Calculated properties

CuBSe2 (space group C2/m), at 300 K
functional: r2SCAN
remark: metallic, and in good metals electrons carry most of the heat; the lattice part leaves out scattering by electrons, so may be too high
lattice thermal conductivity (a): 2.2 W/(m K)
lattice thermal conductivity (b): 1.4 W/(m K)
lattice thermal conductivity (c): 2.5 W/(m K)

Ba2CdS3 (space group Pnma), at 300 K
functional: r2SCAN+rVV10
lattice thermal conductivity: 2.0 W/(m K)
isotopically pure lattice thermal conductivity: 2.0 W/(m K)
lattice thermal conductivity in 100 nm grains: 1.4 W/(m K)
lattice thermal diffusivity: 1.4 mm²/s
isochoric heat capacity: 1.41 MJ/(m³ K)
heat capacity weighted anharmonic linewidth percent of frequency: 2.2

Ga2TeS4 (space group I4/m), at a temperature of 600 K
functional: r2SCAN+rVV10
lattice thermal conductivity (a): 2.7 W/(m K)
lattice thermal conductivity (b): 2.7 W/(m K)
lattice thermal conductivity (c): 3.9 W/(m K)

Ca3SeO6 (space group R-3), at a temperature of 600 K
functional: r2SCAN
lattice thermal conductivity (a): 4.5 W/(m K)
lattice thermal conductivity (b): 4.5 W/(m K)
lattice thermal conductivity (c): 4.1 W/(m K)

SrMg2CrN4 (space group Pmn21), at 300 K
functional: r2SCAN
lattice thermal conductivity (a): 9.1 W/(m K)
lattice thermal conductivity (b): 4.9 W/(m K)
lattice thermal conductivity (c): 7.0 W/(m K)

Mg2VN3 (space group Cmc21), at 300 K
functional: r2SCAN
lattice thermal conductivity (a): 30 W/(m K)
lattice thermal conductivity (b): 36 W/(m K)
lattice thermal conductivity (c): 38 W/(m K)

TiAl3 (space group I4/mmm), at a temperature of 600 K
functional: r2SCAN
remark: metallic, and in good metals electrons carry most of the heat; by r2SCAN, their part is 53 W/(m K) at 300 K; the lattice part leaves out scattering by electrons, so may be too high
lattice thermal conductivity (a): 16 W/(m K)
lattice thermal conductivity (b): 16 W/(m K)
lattice thermal conductivity (c): 6.5 W/(m K)

CoSF (space group P2/m), at 300 K
functional: r2SCAN
lattice thermal conductivity (a): 7.7 W/(m K)
lattice thermal conductivity (b): 13 W/(m K)
lattice thermal conductivity (c): 4.7 W/(m K)

SnVO(PO4) (space group P-1), at a temperature of 300 K
functional: r2SCAN+U
lattice thermal conductivity (a): 2.6 W/(m K)
lattice thermal conductivity (b): 2.7 W/(m K)
lattice thermal conductivity (c): 2.4 W/(m K)

SrVSi2O6 (space group C2/c), at a temperature of 600 K
functional: r2SCAN+U
lattice thermal conductivity (a): 3.6 W/(m K)
lattice thermal conductivity (b): 2.9 W/(m K)
lattice thermal conductivity (c): 4.8 W/(m K)

bulk Janus 3R-MoSeS, at a temperature of 600 K
functional: r2SCAN+rVV10
lattice thermal conductivity: 23 W/(m K)
isotopically pure lattice thermal conductivity: 24 W/(m K)
lattice thermal conductivity in 100 nm grains: 13 W/(m K)
lattice thermal diffusivity: 11 mm²/s
isochoric heat capacity: 2.08 MJ/(m³ K)
heat capacity weighted anharmonic linewidth percent of frequency: 0.56

TeSe5 (space group C2), at 300 K
functional: r2SCAN+rVV10
lattice thermal conductivity: 1.6 W/(m K)
isotopically pure lattice thermal conductivity: 1.6 W/(m K)
lattice thermal conductivity in 100 nm grains: 1.2 W/(m K)
lattice thermal diffusivity: 1.1 mm²/s
isochoric heat capacity: 1.43 MJ/(m³ K)
heat capacity weighted anharmonic linewidth percent of frequency: 2.6

Cu2In2TeS3 (space group C2), at a temperature of 300 K
functional: r2SCAN
lattice thermal conductivity (a): 6.3 W/(m K)
lattice thermal conductivity (b): 6.0 W/(m K)
lattice thermal conductivity (c): 6.6 W/(m K)

MnPS4 (space group C2/m), at 300 K
functional: r2SCAN+rVV10
remark: metallic, and in good metals electrons carry most of the heat; the lattice part leaves out scattering by electrons, so may be too high
lattice thermal conductivity: 21 W/(m K)
isotopically pure lattice thermal conductivity: 21 W/(m K)
lattice thermal conductivity in 100 nm grains: 13 W/(m K)
lattice thermal diffusivity: 10 mm²/s
isochoric heat capacity: 2.00 MJ/(m³ K)
heat capacity weighted anharmonic linewidth percent of frequency: 1.2

In2TeSe2 (space group I41md), at a temperature of 600 K
functional: r2SCAN+rVV10
lattice thermal conductivity (a): 0.58 W/(m K)
lattice thermal conductivity (b): 0.58 W/(m K)
lattice thermal conductivity (c): 0.56 W/(m K)

NaSm3GeS7 (space group P63), at a temperature of 600 K
functional: r2SCAN
lattice thermal conductivity (a): 1.1 W/(m K)
lattice thermal conductivity (b): 1.1 W/(m K)
lattice thermal conductivity (c): 1.4 W/(m K)

alpha-AgSbS2 (space group C2/c), at 300 K
functional: r2SCAN
lattice thermal conductivity (a): 0.81 W/(m K)
lattice thermal conductivity (b): 0.59 W/(m K)
lattice thermal conductivity (c): 0.76 W/(m K)
experiment: AgSbS2 (alloy, Fm-3m): thermal conductivity 0.4 W/(m K) (300 K); AgSbS2 (phase not stated): thermal conductivity 0.5 W/(m K) (298 K)

defect chalcopyrite HgIn2Te4 (space group I-4), at a temperature of 300 K
functional: r2SCAN+rVV10
lattice thermal conductivity (a): 1.5 W/(m K)
lattice thermal conductivity (b): 1.5 W/(m K)
lattice thermal conductivity (c): 1.5 W/(m K)

BaGeSi3O9 (space group P-6c2), at a temperature of 300 K
functional: r2SCAN
lattice thermal conductivity: 4.3 W/(m K)
isotopically pure lattice thermal conductivity: 4.4 W/(m K)
lattice thermal conductivity in 100 nm grains: 3.3 W/(m K)
lattice thermal diffusivity: 2.1 mm²/s
isochoric heat capacity: 2.08 MJ/(m³ K)
heat capacity weighted anharmonic linewidth percent of frequency: 1.5

CuInSe2 (space group P3m1), at a temperature of 300 K
functional: r2SCAN+rVV10
lattice thermal conductivity (a): 5.0 W/(m K)
lattice thermal conductivity (b): 5.0 W/(m K)
lattice thermal conductivity (c): 2.6 W/(m K)
experiment: CuInSe2 (I-42d): thermal conductivity 0.086 W/(cm K) (273 K); CuInSe2 (chalcopyrite, I-42d): thermal conductivity 3.7 W/(m K) (300 K)

Sr2InNbO6 (space group P21/c), at 300 K
functional: r2SCAN
lattice thermal conductivity: 3.6 W/(m K)
isotopically pure lattice thermal conductivity: 3.6 W/(m K)
lattice thermal conductivity in 100 nm grains: 2.8 W/(m K)
lattice thermal diffusivity: 1.4 mm²/s
isochoric heat capacity: 2.51 MJ/(m³ K)
heat capacity weighted anharmonic linewidth percent of frequency: 3.1

La3MoO6 (space group R-3), at 600 K
functional: r2SCAN+U
lattice thermal conductivity (a): 3.9 W/(m K)
lattice thermal conductivity (b): 3.9 W/(m K)
lattice thermal conductivity (c): 2.7 W/(m K)

Ca2HoTaO6 (space group P21/c), at 300 K
functional: r2SCAN
lattice thermal conductivity (a): 3.0 W/(m K)
lattice thermal conductivity (b): 2.9 W/(m K)
lattice thermal conductivity (c): 3.1 W/(m K)

CoMnCrO4 (space group P4122), at a temperature of 600 K
functional: r2SCAN+U
lattice thermal conductivity: 7.6 W/(m K)
isotopically pure lattice thermal conductivity: 7.6 W/(m K)
lattice thermal conductivity in 100 nm grains: 5.1 W/(m K)
lattice thermal diffusivity: 2.1 mm²/s
isochoric heat capacity: 3.62 MJ/(m³ K)
heat capacity weighted anharmonic linewidth percent of frequency: 3.1